Q: What does GGA-PBEsol give for Li4In2Al2Se3S5 in P1 (+1% biaxial strain in the (100) plane)?
A: The mean atomic volume is 22.4 Å³ per atom.

Q: What does WC give for Cs$_{2}$MnF$_{2}$Br$_{4}$ in I4/mmm?
A: The mean atomic volume is 30.6 Å³ per atom.

Q: What does PET-OMAD-S (machine-learned potential) give for BaAlBO$_{3}$F$_{2}$ in P6$_{3}$/m (at 4 GPa)?
A: The mean atomic volume is 11.4 Å³ per atom.
In the lab, BaAlBO3F2 (P63/m) at ambient pressure shows a volume of 12.12 Å³/atom (diffraction).

Task: estimate the GGA-PBEsol result for Sc$_{3}$Se$_{2}$S$_{2}$ in C2/m (+2% uniaxial strain along [010]).
Answer: mean atomic volume 21.7 Å³ per atom